{"compound": "β-pyrochlore CsOs2O6", "system": "under 12 GPa", "method": "r²SCAN", "lattice parameter a [angstrom]": 9.916, "calculated density [g/cm^3]": 8.303, "mean nearest-neighbor separation [angstrom]": 2.007, "minimum first-shell distance around Os [angstrom]": 1.877, "maximum first-shell bond length around osmium [angstrom]": 1.877, "volume strain ε_V [%]": -6.775, "measured": "CsOs2O6 (β-pyrochlore, Fd-3m) at ambient pressure: a = 10.149 Å"}
{"compound": "Hg2Sb2Te5", "space_group": "P-3m1", "system": "P-3m1 atomic arrangement with 43% mixed pairs", "method": "GGA-PBEsol", "volume [A^3/atom]": 29.3}
{"compound": "ZrCr4Si2", "space_group": "P4_2/mnm", "method": "GGA-PBE", "E_f [eV atom⁻¹]": -0.32}
{"compound": "WS2", "system": "atomically thin sheet, both in-plane lattice constants changed by +1%", "method": "SevenNet-0+D3(BJ) (machine-learned potential)", "lowest Γ-point phonon frequency excluding acoustic modes (imaginary reported as negative) [cm⁻¹]": 211.6}
{"compound": "InGaPSb", "space_group": "Pmm2", "system": "+1.6% biaxial strain in the (010) plane", "method": "GGA-PBEsol", "strain energy [meV per atom]": 4.702, "mean in-plane stress (negative in compression) [GPa]": 1.783}
{"compound": "ZrTa2C3", "space_group": "C2/m", "system": "(001) biaxial strain, ε = +1.5%", "method": "revPBE", "near-Fermi-level density of states (DOS, window half-width ≈ 0.4 eV) [states/eV per atom]": 0.296}
{"compound": "FeSbI", "space_group": "Pmn2_1", "method": "GW (G₀W₀@PBEsol)", "calculated min. direct gap [eV]": 0.789}
{"compound": "Ag2HgSiTe4", "space_group": "I-42m", "method": "MACE-MPA-0+D3(BJ) (machine-learned potential)", "volume [A^3/atom]": 31.1}
{"compound": "beta-Si3N4", "space_group": "P63/m", "system": "started as P63", "method": "r2SCAN+D4", "remark": "doubtful: it includes the strain energy of another functional's geometry", "E − E(I-43d) [meV per atom]": -90.66}
{"compound": "matlockite-type SrFCl", "space_group": "P4/nmm", "method": "GGA-PBE", "remark": "without LO-TO splitting", "highest Γ-point phonon frequency [cm⁻¹]": 296}
{"compound": "InSn", "space_group": "Cmme", "system": "(100) biaxial strain, ε = -3%", "method": "GGA-PBE", "remark": "doubtful", "strain energy [meV per atom]": 4.935}
{"compound": "GaBSb2", "space_group": "Cm", "method": "GGA-PBE", "near-Fermi-level density of states (DOS, window half-width ≈ 0.2 eV) [states/eV per atom]": 0.386}
{"compound": "B4PAsSb2", "space_group": "P3m1", "method": "HSE", "calculated min. direct gap [eV]": 1.409}
{"compound": "anatase TiO2", "system": "under 12 GPa", "method": "rSCAN", "calculated min. direct gap [eV]": 2.917, "measured": "TiO2 (anatase, I41/amd) at ambient pressure: smallest direct gap 3.98 eV (experiment quoted from earlier work)"}
{"compound": "LaHfNO2", "space_group": "Pmma", "system": "under 9 GPa", "method": "GGA-PBEsol", "volume [A^3/atom]": 13.2}
{"compound": "LaCrGe3", "space_group": "P6_3/mmc", "method": "r²SCAN", "near-Fermi-level density of states (DOS, window half-width ≈ 0.2 eV) [states/eV per atom]": 0.417, "spin polarization around the Fermi energy [%]": -4.76, "maximum local spin moment [Bohr magnetons]": 2.090, "measured": "ordered moment 1.22 μB (hexagonal BaNiO3-type, for Cr, neutron diffraction)"}